First-principles data

stannite-type SnCdCu2Te4, Si_Te defect, 1 out of 16
functional: HSE06 hybrid DFT
theoretical widest band gap in the vicinity of the Fermi level: 0.297 eV
theoretical energy gap between occupied and unoccupied states: 0.000 eV

Zn6S5Se (Pm)
functional: HISS
theoretical widest band gap in the vicinity of the Fermi level: 3.436 eV
theoretical energy gap between occupied and unoccupied states: 3.436 eV

ordered Sn0.5Si0.5O2 (Cmmm, #65)
functional: HSE06 hybrid DFT
theoretical widest band gap in the vicinity of the Fermi level: 4.153 eV
theoretical energy gap between occupied and unoccupied states: 4.153 eV

SnLa2BaO6 (P21/c, #14), vanadium-on-Sn substitution, 1 out of 4
functional: HSE06 hybrid DFT
theoretical widest band gap in the vicinity of the Fermi level: 3.206 eV
theoretical energy gap between occupied and unoccupied states: 3.206 eV
net magnetic moment of the simulation cell (spin only): 1 Bohr magnetons
largest single-site spin moment (m_max): 0.856 Bohr magnetons

monoclinic IrCs$_2$F$_2$Br$_4$ (C2/m, no. 12), Bi dopant on an Ir site, site fraction 1/4
functional: vdW-DF2
theoretical widest band gap in the vicinity of the Fermi level: 1.432 eV
theoretical energy gap between occupied and unoccupied states: 0.000 eV

SrHF (P4/nmm), O substituting for F, 1 in 8
functional: r2SCAN+rVV10
theoretical widest band gap in the vicinity of the Fermi level: 2.891 eV
theoretical energy gap between occupied and unoccupied states: 0.000 eV

neodymium metaborate (C2/c, #15)
functional: HISS
theoretical widest band gap in the vicinity of the Fermi level: 7.010 eV
theoretical energy gap between occupied and unoccupied states: 7.010 eV
largest single-site spin moment (m_max): 2.903 Bohr magnetons

MgZn3O4 (Cc), neutral Zn interstitial, 32-atom cell
functional: GW (G0W0 from r2SCAN)
theoretical widest band gap in the vicinity of the Fermi level: 1.929 eV
theoretical energy gap between occupied and unoccupied states: 1.929 eV
experiment: Mg0.25Zn0.75O (alloy, wurtzite, P63mc): band gap 3.8 eV (film, 300 K, optical absorption)

MgSnSi2O7 (C2)
functional: GGA-PBEsol
theoretical widest band gap in the vicinity of the Fermi level: 3.443 eV
theoretical energy gap between occupied and unoccupied states: 3.443 eV

Al5In2As7 (Cm, #8), Sn_Al defect (site 2 of 5), 1 out of 15
functional: HSE06 hybrid DFT
theoretical widest band gap in the vicinity of the Fermi level: 1.619 eV
theoretical energy gap between occupied and unoccupied states: 0.000 eV

dimagnesium silicate (I-42d, #122), Se_O defect, 1 out of 24
functional: revTPSS
theoretical widest band gap in the vicinity of the Fermi level: 3.094 eV
theoretical energy gap between occupied and unoccupied states: 3.094 eV
experiment: undoped Mg2SiO4 (forsterite, Pnma): band gap 8.7 eV (300 K, normal-incidence specular reflectance)

HgScRbBr6 (P312, #149)
functional: AM05
theoretical widest band gap in the vicinity of the Fermi level: 2.022 eV
theoretical energy gap between occupied and unoccupied states: 2.022 eV

TiFe3Bi3PbO12 (P1, #1)
functional: HSE06 hybrid DFT
remark: not the ground state
theoretical widest band gap in the vicinity of the Fermi level: 2.761 eV
theoretical energy gap between occupied and unoccupied states: 2.761 eV
largest single-site spin moment (m_max): 3.981 Bohr magnetons

4H-tin(IV) sulfide (P63mc, #186), Se_Sn defect, Se doping level: 12.5%
functional: HSE06+D3
theoretical widest band gap in the vicinity of the Fermi level: 1.753 eV
theoretical energy gap between occupied and unoccupied states: 1.753 eV
experiment: undoped SnS2 (4-layer polytype, P63mc): band gap 2.22 eV (optical absorption)

YScN2 (P-3m1)
functional: r2SCANh
theoretical widest band gap in the vicinity of the Fermi level: 0.921 eV
theoretical energy gap between occupied and unoccupied states: 0.921 eV

antiperovskite rubidium auride oxide (Pm-3m, #221)
functional: HISS+SOC
theoretical widest band gap in the vicinity of the Fermi level: 1.392 eV
theoretical energy gap between occupied and unoccupied states: 1.392 eV

stannite CdCu2SiTe4
functional: ωB97X
theoretical widest band gap in the vicinity of the Fermi level: 5.281 eV
theoretical energy gap between occupied and unoccupied states: 5.281 eV

cubic zinc(II) selenide, Pt_Zn defect, 1 out of 16
functional: HSE06 hybrid DFT
remark: doubtful: the run may have ended in a false, metastable or unconverged electronic or spin state
theoretical widest band gap in the vicinity of the Fermi level: 0.706 eV
theoretical energy gap between occupied and unoccupied states: 0.178 eV
experiment: undoped ZnSe (F-43m): band gap 2.6 eV (0 K)

K3TeH (Pm-3m, #221), Bi_Te defect, 1 out of 8
functional: HSE06 hybrid DFT
theoretical widest band gap in the vicinity of the Fermi level: 2.008 eV
theoretical energy gap between occupied and unoccupied states: 0.678 eV
net magnetic moment of the simulation cell (spin only): 1 Bohr magnetons

strontium dialuminate (C2/c, #15)
functional: RS-DDH
theoretical widest band gap in the vicinity of the Fermi level: 7.437 eV
theoretical energy gap between occupied and unoccupied states: 7.437 eV
experiment: SrAl4O7 (C2/c): optical gap 5.11 eV (powder, doped with 15% Dy3+, combustion synthesis, UV absorption)

Ca7Mg2SN5 (P1), far pair
functional: HSE06 hybrid DFT
theoretical widest band gap in the vicinity of the Fermi level: 1.307 eV
theoretical energy gap between occupied and unoccupied states: 0.879 eV

Sr2LiSiO4F (P21/m, #11), Sn_Si defect, 1 out of 4
functional: GW (G0W0 from HSE06)
theoretical widest band gap in the vicinity of the Fermi level: 6.123 eV
theoretical energy gap between occupied and unoccupied states: 6.123 eV

CaGe2O5 (Pbam)
functional: SCAN+rVV10
theoretical widest band gap in the vicinity of the Fermi level: 3.612 eV
theoretical energy gap between occupied and unoccupied states: 3.612 eV

SnKFBr2 (P21/m, #11), F_i^{0} defect, 30-atom supercell
functional: HSE06+D3(BJ)
theoretical widest band gap in the vicinity of the Fermi level: 2.601 eV
theoretical energy gap between occupied and unoccupied states: 0.837 eV
net magnetic moment of the simulation cell (spin only): 1 Bohr magnetons
largest single-site spin moment (m_max): 0.135 Bohr magnetons

eulytine (bismuth orthosilicate), Sc_Bi defect, 1 out of 8
functional: HSE06 hybrid DFT
theoretical widest band gap in the vicinity of the Fermi level: 5.289 eV
theoretical energy gap between occupied and unoccupied states: 5.289 eV
experiment: undoped Bi4Si3O12 (I-43d): optical gap 4.35 eV (single crystal, transmission cut-off wavelength)

Ba4P2S (I41/amd, #141)
functional: HSE06 hybrid DFT
theoretical widest band gap in the vicinity of the Fermi level: 1.760 eV
theoretical energy gap between occupied and unoccupied states: 1.760 eV

Zn6CdMgS8 (P-42m, #111), Zn_S^{0} defect (next to 1 Mg and 3 Zn), 32-atom supercell
functional: DD-r2SCANH
theoretical widest band gap in the vicinity of the Fermi level: 1.906 eV
theoretical energy gap between occupied and unoccupied states: 0.000 eV

Pb6SnS7 (R-3), Se substituting for S (next to 5 Pb and 1 Sn), 7.14% Se
functional: RS-DDH+SOC
remark: doubtful: the cells may differ in a second way, such as a distortion that only some of them made, so their differences needn't come from the stated change
theoretical widest band gap in the vicinity of the Fermi level: 0.505 eV
theoretical energy gap between occupied and unoccupied states: 0.505 eV

zinc orthosilicate-V, Pb_Zn defect (site 3 of 3), 1 out of 8
functional: RS-DDH+SOC
theoretical widest band gap in the vicinity of the Fermi level: 4.048 eV
theoretical energy gap between occupied and unoccupied states: 4.048 eV
experiment: undoped Zn2SiO4 (willemite, R-3): band gap 5.4 eV

ordered Sb2S1.5Te1.5 (P1, #1), Pb_Sb defect (next to 2 S), 1 out of 12
functional: r2SCAN meta-GGA
theoretical widest band gap in the vicinity of the Fermi level: 1.290 eV
theoretical energy gap between occupied and unoccupied states: 0.000 eV

ordered ZnS0.125Se0.875 (P3m1, #156), Cl_Se defect (site 3 of 7), 1 out of 21
functional: HSE06 hybrid DFT
remark: doubtful: the k-mesh, or the interpolation on it, may be too coarse
theoretical widest band gap in the vicinity of the Fermi level: 1.963 eV

fergusonite lutetium orthoniobate, Bi_Nb defect, 1 out of 4
functional: GGA-PBEsol
theoretical widest band gap in the vicinity of the Fermi level: 1.972 eV
theoretical energy gap between occupied and unoccupied states: 1.972 eV